First-principles data

Task: estimate the HSE06 result for cubic MgSc2O4 (magnesium scandium oxide) in Fd-3m.
Answer: calculated Eg^dir 5.75 eV, density 3.54 g/cm³ and formation energy ΔEcp relative to the most competing phases 38 meV atom⁻¹

Q: What does r2SCAN+rVV10 give for monoclinic VS3 (vanadium sulfide) in P2_1/m?
A: The E_form is -0.79 eV per atom.

Task: estimate the r²SCAN result for trigonal intermetallic V2Mn4Al3 in P-3m1.
Answer: elastic shear modulus 65 GPa and tensile modulus 161 GPa

Task: estimate the r²SCAN result for triclinic intermetallic Co2Ni13 in P-1.
Answer: elastic shear modulus 108 GPa and tensile modulus 279 GPa

Q: What does r²SCAN give for a neutral vacant Pb site (Va_Pb) in monoclinic Sr3Pb2MgO8 (strontium lead magnesium oxide) in Pm?
A: The total magnetic moment change ΔM upon vacancy formation is 0.00 Bohr magnetons.

Task: estimate the HSE06 result for double perovskite Sr2MnTeO6 in P2_1/c.
Answer: calculated bandgap energy 2.81 eV

Q: What does r²SCAN give for cubic V6GaGe (vanadium gallium germanide) in Pm-3?
A: The E_form is -0.31 eV per atom.

Task: estimate the r²SCAN result for triclinic Bi1 Ca1 O6 Sr1 Y1 in P-1.
Answer: density 6.04 g/cm³, formation energy ΔEcp relative to the most competing phases 3 meV atom⁻¹ and cohesive energy Ec 5.40 eV per atom

Q: What does HSE06 give for Li5TaO5 in C2/m?
A: The calculated Eg^dir is 5.58 eV, the calculated Eg (with SOC) is 5.40 eV, the density is 4.62 g/cm³ and the formation energy ΔEcp relative to the most competing phases is 0 meV atom⁻¹.

Task: estimate the HSEsol result for triclinic Cs4 P7 S28 Sc4 Ta1 in P1.
Answer: calculated Eg (with SOC) 2.96 eV, density 2.86 g/cm³ and formation energy ΔEcp relative to the most competing phases 12 meV atom⁻¹

Q: What does r2SCANh give for trigonal Ca7 Mg1 O48 Si8 Te8 in P312?
A: The calculated bandgap energy is 5.34 eV.

Task: estimate the r2SCAN+U result for monoclinic K2CeMnO4 (potassium cerium manganese oxide) in P2/m.
Answer: compression modulus 84 GPa

Q: What does r²SCAN give for a neutral vacant Ni site (Va_Ni) in triclinic intermetallic FeCo4Ni7 in P-1?
A: The total magnetic moment change ΔM upon vacancy formation is -0.45 Bohr magnetons.

Task: estimate the HSE06 result for tetragonal Cd4ZnTe5 (cadmium zinc telluride) in I-4.
Answer: calculated Eg^dir 1.61 eV, calculated Eg (with SOC) 1.30 eV, density 5.64 g/cm³ and formation energy ΔEcp relative to the most competing phases 4 meV atom⁻¹
Experimentally, Cd0.8Zn0.2Te (alloy, F-43m) has an optical gap of 1.57 eV (300 K, transmission cut-on energy, optical transmission). Experimentally, Cd4ZnTe5 (alloy, F-43m) has a band gap of 1.57 eV (300 K, optical transmission cut-on).

Q: What does r²SCAN give for monoclinic BaCa7Zr12O32 (barium calcium zirconium oxide) in Cm?
A: The compression modulus is 118 GPa.

Task: estimate the HSE06 result for TlIn2I3 in Cmcm.
Answer: calculated Eg^dir 1.91 eV

Task: estimate the HSE06 result for clinopyroxene calcium magnesium disilicate.
Answer: HSE06 conduction-band complexity factor 1, me* (HSE06, lightest direction) 0.42 m₀, me* (HSE06, heaviest direction) 0.48 m₀, minimum vertical separation between the two lowest conduction bands near the CBM (HSE06) 1.93 eV, assured electron complexity factor (HSE06) 1 and assured HSE06 electron DOS effective mass 0.44 m₀

Q: What does r²SCAN give for the tetragonal intermetallic MgZrGa2(2 1 1) surface in P4/mmm?
A: The vacuum work function is 3.77 eV.

Q: What does r²SCAN give for double perovskite Ca2FeOsO6?
A: The mean atomic volume is 11.3 A^3/atom.

Task: estimate the PBE0 result for triclinic Ba3La8PdF32 (barium lanthanum palladium fluoride) in P1.
Answer: calculated Eg^dir 4.69 eV, density 5.69 g/cm³ and formation energy ΔEcp relative to the most competing phases 52 meV atom⁻¹

Q: What does HSE06 give for monoclinic Ag2 Ge1 Hg1 S2 Se2 in C2?
A: The calculated Eg^dir is 0.93 eV.

Task: estimate the r2SCAN for the defects, against the other code's G0W0 band edges result for tetragonal TiSn2O6 (titanium tin oxide) in P4_2/mnm.
Answer: p-type pinning energy E_pin(p) − E_VBM(G₀W₀) 1.26 eV and n-type doping limit below the G0W0 CBM -0.36 eV

Task: estimate the r²SCAN result for EuGaSi in P-6m2.
Answer: elastic shear modulus 53 GPa and tensile modulus 125 GPa

Task: estimate the DD-r2SCANH with spin-orbit coupling result for rhombohedral Mg3In2Se6 (magnesium indium selenide) in R-3m.
Answer: DD-r²SCANH direct–fundamental gap difference Eg,dir − Eg 0.00 eV

Q: What does r2SCAN+rVV10 give for tetragonal intermetallic NdCo4Sn6 in I-42m?
A: The elastic shear modulus is 54 GPa and the tensile modulus is 140 GPa.

Q: What does G0W0 with spin-orbit coupling give for chalcopyrite BeGeAs2?
A: The calculated bandgap energy is 1.43 eV.

Task: estimate the HSE06 result for tetragonal sodium aluminium hydride.
Answer: calculated bandgap energy 5.78 eV

Task: estimate the derived from HSE06, and from the study of doping limits (r2SCAN+rVV10, against HSE06's band edges) result for Ga2Te5 in I4/m.
Answer: energy difference between the n-type and p-type doping limits 1.11 eV

Q: What does r²SCAN give for the (11-23) surface plane of hexagonal GdFe4B (gadolinium iron boride) in P6/mmm?
A: The surface energy γ is 2.29 J m⁻².

Q: What does PBEsol give for orthorhombic Sr2NiGe3 (strontium nickel germanide) in Fmmm?
A: The magnetization M is 0.00 μB per atom.

Task: estimate the the study of adsorption in HSE06+D4 (starting from r2SCAN's structures) result for the (1 3 1) surface plane of monoclinic HfZr5N6 (hafnium zirconium nitride) in C2/m.
Answer: ΔE_O* (HSE06+D4) -1.04 eV

Task: estimate the r²SCAN result for the C interstitial (C_i) in orthorhombic Ti3Se (titanium selenide) in Cmcm.
Answer: single-atom carbon binding energy in the host 1.92 eV, volume change on inserting one C atom 4.0 Å^3 and M_tot(host cell + one C atom) − M_tot(host cell) 0.00 Bohr magnetons